compound, symmetry, system, method, remark, result, experiment
chalcopyrite CuInSe2, I-42d, "(110) surface plane, 8.3 Å thick film", DFT (PBEsol), doubtful: it includes the strain energy of another functional's geometry, surface energy σ 0.40 J/m^2, -
SnGe2S6, C2, -, DFT (PBEsol), -, calculated band gap Eg 1.43 eV, -
ordered PtGe0.5Si0.5, Pmc21, "(010) surface plane, 12.2 Å thick film", DFT (PBE), -, work function φ 4.63 eV, -
Li3Bi, P63/mmc, "(0001) surface plane, 8.5 Å thick film", SCAN, doubtful: it includes the strain energy of another functional's geometry, surface energy σ 0.37 J/m^2, -
Ga3P2As, Imm2, "(010) surface, 5.9 Å film", DFT (PBE), -, average distance from each atom to its closest neighbor 2.388 Å; z_max − z_min of the slab's atomic positions 4.361 Å; smallest interatomic separation 2.357 Å, -
ordered AlP0.5As0.5, Cm, "neutral missing arsenic atom, 36-atom supercell under -3.6% (11-20) biaxial strain ({110} of the parent cubic lattice)", DFT (PBEsol), -, calculated largest energy gap near the Fermi level 0.596 eV; calculated electronic gap between occupied and empty levels 0.000 eV, -
BaHCl, -, "film, in (100) orientation,, slab thickness of about 9 Å", DFT (PBE), -, EA 1.23 eV, -
VCr3B3C, Amm2, "(010) surface plane, 7.3 Å thick film", DFT (LDA), doubtful: it includes the strain energy of another functional's geometry, surface energy σ 4.35 J/m^2, -
TiCoPt2Al2, Amm2, "tantalum incorporated on the titanium sublattice, on 1 of 6 sublattice sites", DFT (PBE), -, "length of lattice vector a 3.974 Å; unit-cell parameter b 3.884 Å; c 11.17 Å; doped-site bond distance d_avg, averaged over the 12 nearest neighbours 2.788 Å; relative change in mean atomic volume 0.541 %", -
B5P3As2, Imm2, "Se substituting for P (site 2 of 2), 1 in 9", GFN1-xTB (tight binding), -, calculated largest energy gap near the Fermi level 1.770 eV; calculated electronic gap between occupied and empty levels 0.000 eV, -
Mg8SiGe3, Pm-3m, -, PET-MAD-S 1.6 (machine-learned potential), -, "modulus of rigidity (Hill average) 46.80 GPa; E_VRH 109.8 GPa; highest Gamma-point phonon wavenumber of the calculated cell 342.6 cm-1; ΔE_mix vs. Fm-3m Mg2Ge and Fm-3m Mg2Si -0.205 meV per atom; Poisson's ratio from the Hill-averaged bulk and shear moduli 0.173; speed of sound (longitudinal, polycrystalline) 6.447 km/s", -
VW2N3, P-6m2, "neutral missing nitrogen atom (next to 6 W), supercell size: 24 atoms, reference: pure elements", PET-OMAD-S (machine-learned potential), -, formation energy 0.92 eV, -
rutile SnO2, -, -, DFT (PBEsol), -, length of lattice vector a 4.775 Å; c 3.221 Å; density 6.815 g/cc; average distance from each atom to its closest neighbor 2.069 Å; smallest interatomic separation 2.069 Å, "a = 4.74, c = 3.19 Å (rutile), density 6.95 g/cm³ (cassiterite, single crystal)"
PtAgCuZn, Pmm2, "(110) surface plane, 6.7 Å thick film", DFT (PBEsol), -, surface energy σ 1.29 J/m^2, -
Sc2Al3InN6, C2/m, -, DFT (LDA), doubtful, hole eff. mass (directional harmonic avg.) 0.606 mₑ, -
MgO, Fm-3m, "(110) surface, 9.0 Å film", MS2, doubtful: it includes the strain energy of another functional's geometry, surface energy σ 2.39 J/m^2, "MgO (Fm-3m): surface energy 1.2 J/m² (single crystal, solid-vapour)"
Sc4AlInN6, Cmmm, -, DFT (r2SCAN), -, calculated band gap Eg 0.81 eV, -
WMoS4, Cm, "sheet, 2 layers", DFT (LDA), -, calculated band gap Eg 1.16 eV, "WMoS4 (alloy, P63/mmc): optical gap 1.87 eV (1 layer, reflectance contrast at room temperature)"
TiNbCN, R3m, "(11-20) surface, 6.2 Å film", vdW-DF-C09, -, work function φ 3.72 eV, -
LiAg, P63/mmc, "(10-10) surface plane, 5.1 Å thick film", PW91, -, surface energy σ 0.76 J/m^2, -
ordered InP0.5Sb0.5, R3m, "(11-20) surface plane, 6.6 Å thick film", PW91, -, E_vac − E_VBM 4.76 eV, -
Bi3SbS2Te4, Cm, "(010) surface plane, 4.2 Å thick film", BLYP, doubtful: it includes the strain energy of another functional's geometry, surface energy σ 0.06 J/m^2, -
Al3P2As, P3m1, "germanium incorporated on the arsenic sublattice, on 1 of 4 sublattice sites", r2SCAN+D3(BJ)-ATM, doubtful: it includes the strain energy of another functional's geometry, substitutional energy 2.13 eV, -
zircon-type BNbO4, -, "(110) surface plane, 8.9 Å thick film", PW91, -, EA 5.32 eV, -